Calculated properties

When tetragonal ordered Zr0.5Ti0.5O2 (space group P-4m2) is calculated with HSE06, the calculated band gap is 4.1 eV. Experiment gives Zr0.5Ti0.5O2 (alloy, Pbcn) a band gap of 3.65 eV (diffuse reflectance at room temperature).